First-principles data

Crystal	Space group	System	measured	Method	Remark	Result
perovskite-type Mn$_4$C	-	(111) biaxial strain, ε = -3%	-	DFT-PBE	doubtful	net moment 0.0 μB per atom
HgZn$_7$SeTe$_7$	Pm, no. 6	-1% [001] uniaxial strain	-	PET-OMat-S (machine-learned potential)	-	energy relative to the unstrained cell 0.729 meV/atom; uniaxial stress, positive in tension -0.786 GPa
VNbO$_2$Se$_2$	Cmmm, no. 65	-	-	DFT-r2SCAN	-	net moment 0.0 μB per atom
Ga$_6$TeS$_2$Se$_3$	P321, no. 150	-	-	HSE06@PBE	-	computed smallest direct gap 1.762 eV
CrVO4	Cmmm	-3% uniaxial strain along [001]	-	DFT-r2SCAN	-	net moment 0.5 μB per atom
L12 FePt$_3$	Pm$\bar{3}$m, no. 221	-	ordered moment = 3.3 μB (for Fe, neutron diffraction)	DFT-r2SCAN	not the ground state	density of states within about 0.2 eV of the Fermi level 0.740 states/eV per atom; mean Fermi velocity 4.266 10⁵ m/s; spin polarisation near the Fermi level -23.72 %; largest spin moment on one atom 3.512 μB
CoCuO4	Amm2	-	-	DFT (LDA)	-	density of states within about 0.2 eV of the Fermi level 0.730 states/eV per atom
Rb$_2$S$_3$	Cmc2$_1$, no. 36	-	density = 2.68 g/cm³, a = 7.513, b = 10.375, c = 7.769 Å (diffraction, on the paper's own axes)	DFT-PBE	-	density 2.763 g/cm³; mean distance to the nearest neighbour 2.588 Å; lattice constant a 7.561 Å; lattice constant b 10.69 Å; lattice constant c 7.950 Å; mean distance from the Rb site to its first shell of neighbours 3.486 Å
MnZrO$_3$	R$\bar{3}$, no. 148	-	-	WC	doubtful: it includes the strain energy of another functional's geometry	energy of formation -2.7 eV per atom
W3TaSi5	Cm	-	-	MACE-MPA-0 (machine-learned potential)	-	volume 14 Å³ per atom
BiCl$_3$	Pm$\bar{3}$m, no. 221	(001) biaxial strain, ε = -1%	-	HSEsol	-	computed smallest direct gap 1.401 eV
Li2AgAl	F-43m	-	-	PET-OMat-S (machine-learned potential)	-	energy of formation -0.3 eV per atom